Simulation summary

Formula	Space group	experiment	Method	Lattice parameter a [Å]	Lattice constant c [Å]
C14 Fe₂Sc	-	a = 4.974, c = 8.135 Å (300 K, powder XRD)	BEEF-vdW	4.974	8.114
AlInP₂	I4̄2d	-	B3LYP	5.747	11.440